tungsten disulfide (space group No. 194) / rSCAN / computed energy gap 1.0 eV [experiment: band gap = 1.49 eV (scanning tunnelling spectroscopy)]
MgZnV2F10 (space group C2) / r2SCAN / computed energy gap 1.0 eV
Hf3ZrO8 (space group No. 38), -1.6% uniaxial strain along [010] / PBEsol / computed energy gap 4.3 eV
MgIn2HfO6 (space group No. 164), +2.25% uniaxial strain along [11-20] / PBEsol / computed energy gap 1.5 eV